First-principles data

Pd3Sb2Se2 in C2/m, no. 12 was studied in DFT-PBE, where its average DOS within approximately ±0.4 eV of the Fermi level equals 0.341 states/eV per atom. Sn2F3I(110) surface in Cmcm, no. 63 (12.2 Å film) was studied in DFT-PBEsol, where its IP equals 5.4 eV. An isolated sheet of B4P3N was studied in DFT-PBE (remark: doubtful: the cell and its end members may not have kept one structure), where its mixing energy relative to isostructural BN and BP sheets equals 259.7 meV/atom. Al3BP4(010) surface in Cm, no. 8 (3.7 Å film) was studied in MACE-MPA-0 (machine-learned potential), where its surface energy σ equals 0.5 J/m^2. BaSrF4 in P4/nmm, no. 129 was studied in RPBE, where its calculated E_g (direct) equals 7.154 eV. Within PW91, the (001) surface of Na3HF2 in C2/m (12.7 Å film) is found to have a conduction band minimum below the vacuum level of 0.8 eV. The (100) surface of In3Al2As2Sb3 in Imm2 (8.9 Å film) was studied in DFT (r2SCAN), where its IP equals 4.9 eV. Experimentally, WSi2 (I4/mmm) has a work function of 4.7 eV (300 K). Within SCAN, tetragonal WSi2(001) surface (15.7 Å film) is found to have a work function φ of 4.6 eV. Cs2AgSbCl6 in I4/mmm was studied in DFT-PBEsol, where its unit-cell parameter a equals 7.470 Å and its c lattice constant equals 10.57 Å. The point defect V(Mg)^0 in double perovskite Sr2MgWO6 in I4/m, no. 87 (40-atom cell) was studied in DFT (LDA) (remark: doubtful: the moment doesn't fit the electron count, so bands are partly filled on this k-mesh), where its total magnetic moment per cell equals 0.807 μ_B and its largest atomic spin magnetic moment equals 0.127 μ_B. When SiO2 (amorphous, fused silica) is measured, the band gap is 9.0 eV (298 K). SiO2 in C2, no. 5 was studied in B3LYP, where its calculated largest energy gap near the Fermi level equals 7.701 eV and its calculated E_gap (HOMO-LUMO) equals 7.701 eV. LaYO3(11-20) surface in P3m1, no. 156 (3.8 Å film) was studied in PW91, where its conduction band minimum below the vacuum level equals 0.9 eV. The point defect Fe(Sn) in BaAg2SnS4 in I222, no. 23 (1 in 4) was studied in DFT (r2SCAN) (remark: doubtful: the moment doesn't fit the electron count, so bands are partly filled on this k-mesh), where its total magnetic moment per cell equals 5.022 μ_B and its largest atomic spin magnetic moment equals 3.711 μ_B. Experiment gives TaC (Fm-3m) a volume of 11.04 Å³/atom (diffraction). TaC in Immm, no. 71 was studied in DFT-PBE, where its average volume per atom equals 11 Å^3/atom. Within rSCAN, the (111) surface of K2Te in Fm-3m (4.8 Å film) is found to have a conduction band minimum below the vacuum level of 1.3 eV. Within DFT (r2SCAN), a neutral Cd-on-Sc antisite (site 2 of 2) in Sc6CdIn in P-6m2 (24-atom cell) (remark: doubtful) is found to have an average DOS within approximately ±0.4 eV of the Fermi level of 1.156 states/eV per atom. Within LAK, NbN(110) surface in I41md, no. 109 (7.1 Å film) is found to have a conduction band minimum below the vacuum level of 2.6 eV. When BAs (zincblende, F-43m) is measured, the refractive index is 3.04 (at 908 nm). Within AM05, wurtzite BAs in P63mc (remark: doubtful) is found to have an average high-frequency dielectric constant of 9.623 and a static refractive index n(0) averaged over directions of 3.102. Within MACE-MPA-0 (machine-learned potential), CdZnGe2O6 in R3, no. 146 is found to have an E_form of -1.6 eV/atom. The point defect V(Ga)^0 (4-fold site) in inverse spinel MgGa2O4 in Imma, no. 74 (28-atom cell) was studied in DFT-PBEsol, where its total magnetic moment per cell equals 3 μ_B and its largest atomic spin magnetic moment equals 0.567 μ_B. Within DFT (r2SCAN), a neutral W vacancy in WGeSi in I4mm (under -1% of biaxial strain in the (001) plane, 27-atom cell, from the pure elements) (remark: doubtful: it includes the strain energy of another functional's geometry) is found to have a formation energy E_f of 2.4 eV. zircon-type ScPO4(110) surface (9.3 Å film) was studied in DFT-PBE, where its conduction band minimum below the vacuum level equals 3.6 eV. Within PBE+D3(BJ), CdHgBr4 in C2/m is found to have a unit-cell parameter a of 12.78 Å, a length of lattice vector b of 4.035 Å, a c lattice constant of 7.000 Å, a ρ_calc of 5.917 g/cm³, a ⟨d_NN⟩ of 2.809 Å and an angle β between the conventional lattice vectors a and c of 100.4 °. Within DFT-PBEsol, a (0001) surface slab of Pb (about 15 Å thick, with Ge for the outermost Pb) is found to have an average DOS within approximately ±0.2 eV of the Fermi level of 0.544 states/eV per atom.